Computed values

Task: estimate the DFT (r2SCAN) result for a sheet of AsP3 [Pm] (4 layers) (remark: doubtful).
Answer: workfunction 4.22 eV

In the lab, LiIrF6 (R-3) shows a = 5.061, c = 13.626 Å (299 K, synchrotron powder XRD).
Task: estimate the DFT (r2SCAN) result for LiIrF6 [R-3].
Answer: unit-cell parameter a 4.983 Å and unit-cell parameter c 13.61 Å

Q: What does hybrid DFT (HSE06) give for Bi_Sn in AuIn3SnSb [Pmm2] (1-in-4 replacement)?
A: The near-Fermi-level density of states (DOS, window half-width ≈ 0.4 eV) is 0.419 states/eV per atom.

Task: estimate the DFT (r2SCAN) result for neutral V_In (site 4 of 5) in In5PAsSb3 [Imm2] (30-atom cell, μ_i = μ_i(pure element)).
Answer: ΔE_f 3.19 eV

Task: estimate the hybrid DFT (HSE06) result for CrPd2O6 [C2/m].
Answer: largest local spin magnetic moment μ_spin 2.293 Bohr magnetons

Q: What does DFT (r2SCAN) give for a neutral Sc interstitial in Ca2ScAg3 [P4/mmm] (24-atom cell)?
A: The near-Fermi-level density of states (DOS, window half-width ≈ 0.4 eV) is 0.693 states/eV per atom.

Task: estimate the r2SCAN+rVV10 result for neutral H_i in Co9B2Ge4 [I-42m] (30-atom cell, μ_i = μ_i(pure element)) (remark: doubtful: it includes the strain energy of another functional's geometry).
Answer: ΔE_f 0.07 eV

Task: estimate the PET-OMAD-S (machine-learned potential) result for Mg3TiRh4 [R-3m].
Answer: formation enthalpy -0.62 eV atom⁻¹

Task: estimate the DFT (PBEsol) result for the (10-10) surface of Zr3Pt2AuAl3 [P-62m] (5.9 Å film).
Answer: near-Fermi-level density of states (DOS, window half-width ≈ 0.2 eV) 0.713 states/eV per atom

Task: estimate the SevenNet-0 (machine-learned potential) result for neutral Ca_Rh in CaMg4Rh [Pmma] (48-atom cell, μ_i = μ_i(pure element)).
Answer: ΔE_f 2.64 eV

Q: What does DFT (r2SCAN) give for neutral V_O (site 2 of 3) in NbTi3O8 [Immm] (cell size N_atoms = 36)?
A: The near-Fermi-level density of states (DOS, window half-width ≈ 0.4 eV) is 0.541 states/eV per atom.

Task: estimate the hybrid DFT (HSE06) result for a thin (11-20)-oriented layer of RhPd (~10 Å thick, outermost Pd replaced by Li).
Answer: near-Fermi-level density of states (DOS, window half-width ≈ 0.2 eV) 0.835 states/eV per atom